Calculated properties

| Compound | Symmetry | System | Method | Remark | Result | experimental value |
|---|---|---|---|---|---|---|
| ScBAlN₃ | P3m1 | - | DFT (PBE) | - | atomic volume 10.4 Å³ per atom | - |
| ordered InGa₀.₅Al₀.₅O₃ | R3 | under biaxial strain of +3% in the (0001) plane | DFT (PBEsol) | - | electron band mass 0.20 m₀ | - |
| Ba3Ca | Fm-3m | - | PET-OMAD-S (machine-learned potential) | - | atomic volume 52.9 Å³ per atom | - |
| ordered Hf₀.₂₅Ti₀.₂₅Zr₀.₅O₂ | P-42m | +1.5% strain applied along the [001] axis | DFT (PBEsol) | doubtful | electron band mass 2.24 m₀ | - |
| TlGaBi₂ | P4/mmm | - | DFT (PBEsol) | - | formation enthalpy 0.06 eV/atom | - |
| wurtzite AlSb | P63mc | - | DFT (PBE) | - | B_0 49 GPa | AlSb (F-43m): bulk modulus = 58.2 GPa |
| LiInO2 | R-3m | +1.5% uniaxial strain along [0001], other dimensions held | PET-OMAD-S (machine-learned potential) | without LO-TO splitting | highest-frequency Γ mode without LO–TO splitting 470 cm-1 | - |
| BaMg2Sb2 | P-3m1 | - | DFT (PBE) | - | calculated direct gap E_g,dir 1.439 eV | - |
| α-quartz SiO₂ | P3₁21 | under biaxial strain of +1.5% in the (0001) plane | DFT (PBEsol) | - | lattice constant a 5.033 Å; lattice constant c 5.443 Å; ρ 2.507 g/cc; mean nearest-neighbor separation 1.621 Å; distance from silicon to the closest atom in its first coordination shell 1.621 Å; d_max from Si to its first coordination shell 1.624 Å | unstrained SiO2 (quartz, P3121): density = 2.6 g/cm³ (293 K); unstrained SiO2 (α-quartz, P3121): a = 4.91, c = 5.371 Å (natural mineral, XRD Rietveld) |
| ZrP₂ | Pnma | +2% strain applied along the [010] axis | DFT (PBE) | - | lattice constant a 6.475 Å; b-axis length 3.591 Å; lattice constant c 8.768 Å; ρ 4.991 g/cc; mean nearest-neighbor separation 2.610 Å; distance from zirconium to the closest atom in its first coordination shell 2.711 Å | ZrP2 (Pnma): a = 6.505, b = 3.517, c = 8.757 Å (diffraction, on the paper's own axes); unstrained ZrP2 (Pnma): density = 5.098 g/cm³ (X-ray) |
| InB₂N₃ | Fmm2 | lattice fixed to that of GaB₂N₃ | rVV10 | - | hole effective mass (harmonic mean over directions) 1.077 m₀ | - |
| GeO₂ | P6₃22 | - | HSE06@PBE | - | calculated direct gap E_g,dir 5.285 eV | GeO2 (rutile, P42/mnm): band gap = 4.68 eV (10 K, optical absorption) |
| Al6PAs4Sb | R3 | - | PET-OMAD-S (machine-learned potential) | - | isotropic shear modulus μ (Hill approximation) 34.85 GPa; modulus of elasticity (Hill average) 89.00 GPa; C11 117.1 GPa; C12 48.13 GPa; C13 32.98 GPa; C33 135.4 GPa | - |
| beta-Si₃N₄ | - | P63 before optimization | DFT (PBE) | - | ρ 3.128 g/cc; mean nearest-neighbor separation 1.745 Å; lattice constant a 7.665 Å; lattice constant c 2.927 Å; d_min(Si–any atom) 1.743 Å | density = 3200 kg/m³ (β), a = 7.606, c = 2.909 Å (β) |
| PbH2GeO4 | I-42d | - | SevenNet-l3i5 (machine-learned potential) | without LO-TO splitting | highest-frequency Γ mode without LO–TO splitting 1360 cm-1 | - |
| Mn2PdZn | P4/mmm | - | WC | - | average DOS within approximately ±0.4 eV of the Fermi level 0.805 states/eV per atom; largest single-site spin moment (m_max) 3.648 μ_B | - |